Computed values

crystal; symmetry; case; theory; result; measured
orthorhombic Cu2ZnSiS4; -; -; r2SCAN meta-GGA; volume 17.9 Å³ per atom; volume = 18.26 Å³/atom (296 K, diffraction)
zirconium nitride (Zr5N2); C2/c, #15; (510) slab; r²SCAN+rVV10; surface formation energy 2.09 J m-2; -
tungsten iron boride (W2FeB2); Immm, #71; (013) slab; r2SCAN meta-GGA; surface formation energy 3.42 J m-2; -
CaAgBi; P63mc; -; r2SCAN meta-GGA; "ρ 7.42 g/cm^3; ΔE vs. competing phases -26 meV/atom; cohesive energy of the solid 3.06 eV atom⁻¹"; -
chromium titanium oxide (CrTi2O5); P-1, #2; -; r²SCAN+U; "ρ 4.48 g/cm^3; ΔE vs. competing phases -1 meV/atom"; -
Sr-Rh-Sn compound Sr3RhSn3; C2/m, #12; -; r²SCAN+rVV10; volume 29.9 Å³ per atom; -
Y2ReAl3; R-3m; (01-12) surface; r²SCAN+rVV10; E_vac − E_F 3.80 eV; -
Sb2TeS2; R3m, #160; -; optB86b-vdW; sliding barrier ΔE_slide 3.37 meV Å⁻²; -
chalcopyrite InGaP2; I-42d, #122; -; r2SCAN meta-GGA; "ρ 4.48 g/cm^3; ΔE vs. competing phases 12 meV/atom; cohesive energy of the solid 3.44 eV atom⁻¹"; -
AuTeSe; P2/c, #13; -; r²SCAN+rVV10; theoretical E_g 0.00 eV; -
Zr3SiN (132) surface; Cmcm, #63; -; r²SCAN+rVV10; E_vac − E_F 3.58 eV; -
BeSiSb2; I-42d; -; HSE06 hybrid DFT; "theoretical E_g (direct) 1.33 eV; theoretical E_g (with SOC) 0.73 eV"; -